Computed values

Crystal & Space group & System & Method & Result & lab value \\
\hline
SnSi3 & P-4m2 & +0.75% biaxial strain in the (001) plane & PBEsol & elastic tensor component C33 116.5 GPa; elastic tensor component C44 56.38 GPa; total energy per atom referenced to zero strain 1.012 meV atom⁻¹; avg. in-plane stress (+ = tension) 1.017 GPa; Poisson's ratio (Voigt–Reuss–Hill average) 0.237; longitudinal sound velocity vl (polycrystalline) 6.125 km s⁻¹ & - \\
N3VW2 & P-6m2 & - & r2SCAN & elastic tensor component C33 795.4 GPa; elastic tensor component C44 170.1 GPa; Poisson's ratio (Voigt–Reuss–Hill average) 0.260; longitudinal sound velocity vl (polycrystalline) 7.106 km s⁻¹; polycrystalline shear wave velocity 4.049 km s⁻¹; elastic Debye temperature θD 629.0 K & - \\
CHfN2Zr2 & I4/mmm & - & PBEsol & elastic tensor component C33 569.4 GPa; elastic tensor component C44 155.8 GPa; Poisson's ratio (Voigt–Reuss–Hill average) 0.218; longitudinal sound velocity vl (polycrystalline) 7.418 km s⁻¹; polycrystalline shear wave velocity 4.456 km s⁻¹; elastic Debye temperature θD 641.7 K & - \\
BNO4 & I-4 & - & PBEsol & elastic tensor component C33 237.5 GPa; elastic tensor component C44 133.1 GPa; Poisson's ratio (Voigt–Reuss–Hill average) 0.183; longitudinal sound velocity vl (polycrystalline) 9.072 km s⁻¹; polycrystalline shear wave velocity 5.652 km s⁻¹; elastic Debye temperature θD 924.9 K & - \\
KO2Y & R-3m & - & PBEsol & elastic tensor component C33 144.8 GPa; elastic tensor component C44 36.17 GPa; Poisson's ratio (Voigt–Reuss–Hill average) 0.245; longitudinal sound velocity vl (polycrystalline) 6.159 km s⁻¹; polycrystalline shear wave velocity 3.579 km s⁻¹; elastic Debye temperature θD 471.8 K & - \\
alpha-cristobalite SiO2 & P41212 & - & PBEsol & elastic tensor component C33 45.21 GPa; elastic tensor component C44 71.07 GPa; Poisson's ratio (Voigt–Reuss–Hill average) -0.229; longitudinal sound velocity vl (polycrystalline) 5.487 km s⁻¹; polycrystalline shear wave velocity 4.226 km s⁻¹; elastic Debye temperature θD 546.1 K & C33 42.4 GPa (Brillouin scattering), C44 67.2 GPa (single crystal, Brillouin scattering), Poisson's ratio -0.164 (Hill average of Brillouin-scattering elastic constants), Debye temperature 475 K (α-cristobalite, calorimetric, low-temperature limit, approximate); SiO2 (amorphous, fused quartz): longitudinal speed of sound 5968 m/s; SiO2 (quartz, P3121): transverse speed of sound 3850 m/s (single crystal, 0° Y-cut thickness shear, constant field) \\
2H-S2Sn & - & - & PBE+D3(BJ) & elastic tensor component C33 29.82 GPa; elastic tensor component C44 11.32 GPa; Poisson's ratio (Voigt–Reuss–Hill average) 0.233 & C33 39 GPa (2H (also labelled 1T), trigonal berndtite, single crystal, 295 K, rho*v_L^2 from time-domain Brillouin scattering velocity) \\
otavite (CCdO3) & R-3c & - & PBEsol & elastic tensor component C33 101.7 GPa; elastic tensor component C44 34.92 GPa; Poisson's ratio (Voigt–Reuss–Hill average) 0.347; longitudinal sound velocity vl (polycrystalline) 5.485 km s⁻¹; polycrystalline shear wave velocity 2.652 km s⁻¹; elastic Debye temperature θD 393.2 K & - \\
Mg2Ni3B & R-3m & - & PBEsol & elastic tensor component C33 286.3 GPa; elastic tensor component C44 64.14 GPa; ħω_p (directional average) 3.982 eV; free-carrier plasma energy in the ab plane 3.004 eV; ħω_p,c 5.434 eV; (ρλ)_avg over directions 12.79 10⁻¹⁶ Ω m² & - \\
3R-CuInO2 & - & - & PBEsol & elastic tensor component C33 342.4 GPa; elastic tensor component C44 17.99 GPa; Poisson's ratio (Voigt–Reuss–Hill average) 0.374; longitudinal sound velocity vl (polycrystalline) 5.363 km s⁻¹; polycrystalline shear wave velocity 2.407 km s⁻¹; elastic Debye temperature θD 338.8 K & - \\
Al3CuPt & P3m1 & - & PBEsol & elastic tensor component C33 310.7 GPa; elastic tensor component C44 73.33 GPa; ħω_p (directional average) 5.378 eV; free-carrier plasma energy in the ab plane 5.635 eV; ħω_p,c 4.824 eV; (ρλ)_avg over directions 16.17 10⁻¹⁶ Ω m² & - \\
As2BGa & R3m & - & PBEsol & elastic tensor component C33 225.6 GPa; elastic tensor component C44 58.39 GPa; Poisson's ratio (Voigt–Reuss–Hill average) 0.216; Vickers hardness HV from an empirical formula 9.727 GPa; longitudinal sound velocity vl (polycrystalline) 5.782 km s⁻¹; polycrystalline shear wave velocity 3.481 km s⁻¹ & - \\
Ba2NCl & R-3m & - & LDA & elastic tensor component C33 91.68 GPa; elastic tensor component C44 27.19 GPa; Poisson's ratio (Voigt–Reuss–Hill average) 0.317; longitudinal sound velocity vl (polycrystalline) 3.929 km s⁻¹; polycrystalline shear wave velocity 2.033 km s⁻¹; elastic Debye temperature θD 229.2 K & - \\
wurtzite BP & P63mc & - & PBEsol & elastic tensor component C33 464.6 GPa; elastic tensor component C44 133.7 GPa; Poisson's ratio (Voigt–Reuss–Hill average) 0.135; Vickers hardness HV from an empirical formula 24.72 GPa; longitudinal sound velocity vl (polycrystalline) 11.37 km s⁻¹; polycrystalline shear wave velocity 7.382 km s⁻¹ & BP (F-43m): Poisson's ratio 0.19, Knoop hardness 3200 kgf/mm² (100 g load) \\
Ta3Ru2Ti & P4/mmm & - & r2SCAN & elastic tensor component C33 281.0 GPa; elastic tensor component C44 100.6 GPa; ħω_p (directional average) 3.592 eV; free-carrier plasma energy in the ab plane 3.978 eV; ħω_p,c 2.657 eV; (ρλ)_avg over directions 17.55 10⁻¹⁶ Ω m² & - \\
AlB2-type B2Lu & P6/mmm & - & PBEsol & elastic tensor component C33 369.5 GPa; elastic tensor component C44 188.7 GPa; Poisson's ratio (Voigt–Reuss–Hill average) 0.128; longitudinal sound velocity vl (polycrystalline) 6.612 km s⁻¹; polycrystalline shear wave velocity 4.319 km s⁻¹; elastic Debye temperature θD 635.3 K & - \\
C14 Mg2Sr & - & - & PBEsol & elastic tensor component C33 56.29 GPa; elastic tensor component C44 16.76 GPa; Poisson's ratio (Voigt–Reuss–Hill average) 0.235; longitudinal sound velocity vl (polycrystalline) 4.519 km s⁻¹; polycrystalline shear wave velocity 2.659 km s⁻¹; elastic Debye temperature θD 281.0 K & - \\
delafossite LaCuO2 & R-3m & - & LDA & elastic tensor component C33 217.6 GPa; elastic tensor component C44 9.84 GPa; Poisson's ratio (Voigt–Reuss–Hill average) 0.396 & - \\
WTe2 & R3m & - & rev-vdW-DF2 & elastic tensor component C33 40.19 GPa; elastic tensor component C44 16.97 GPa; Poisson's ratio (Voigt–Reuss–Hill average) 0.206 & - \\
ordered In0.5Ga0.5N & P3m1 & biaxially strained by -1% in the (0001) plane & PBEsol & elastic tensor component C33 328.7 GPa; elastic tensor component C44 58.17 GPa; total energy per atom referenced to zero strain 2.961 meV atom⁻¹; avg. in-plane stress (+ = tension) -3.117 GPa; Poisson's ratio (Voigt–Reuss–Hill average) 0.309; longitudinal sound velocity vl (polycrystalline) 6.228 km s⁻¹ & - \\
CGe2Si & P-4m2 & biaxially strained by +3% in the (001) plane & PBEsol & elastic tensor component C33 170.2 GPa; elastic tensor component C44 90.85 GPa; total energy per atom referenced to zero strain 17.54 meV atom⁻¹; avg. in-plane stress (+ = tension) 5.544 GPa; Poisson's ratio (Voigt–Reuss–Hill average) 0.196; longitudinal sound velocity vl (polycrystalline) 6.429 km s⁻¹ & - \\
ferroelectric LiNbO3 & R3c & - & PBEsol & elastic tensor component C33 237.1 GPa; elastic tensor component C44 61.67 GPa; Poisson's ratio (Voigt–Reuss–Hill average) 0.258; longitudinal sound velocity vl (polycrystalline) 6.636 km s⁻¹; polycrystalline shear wave velocity 3.792 km s⁻¹; elastic Debye temperature θD 572.8 K & C33 245 GPa (single crystal), C44 59.65 GPa (single crystal, 299 K), Poisson's ratio 0.25, longitudinal speed of sound 6.57 km/s (acoustic velocity for backward Brillouin scattering), transverse speed of sound 3.57 km/s, Debye temperature 560 K (calorimetric, approximate; same value from elastic constants) \\
BaMg2Sb2 & P-3m1 & constrained to the BaMg2Bi2 lattice & LDA & elastic tensor component C33 62.70 GPa; elastic tensor component C44 27.17 GPa; Poisson's ratio (Voigt–Reuss–Hill average) 0.200; longitudinal sound velocity vl (polycrystalline) 3.895 km s⁻¹; polycrystalline shear wave velocity 2.385 km s⁻¹; elastic Debye temperature θD 246.0 K & - \\
AlC2Nb & P-6m2 & - & r2SCAN & elastic tensor component C33 480.3 GPa; elastic tensor component C44 78.04 GPa; ħω_p (directional average) 2.140 eV; free-carrier plasma energy in the ab plane 2.137 eV; ħω_p,c 2.146 eV; (ρλ)_avg over directions 43.27 10⁻¹⁶ Ω m² & - \\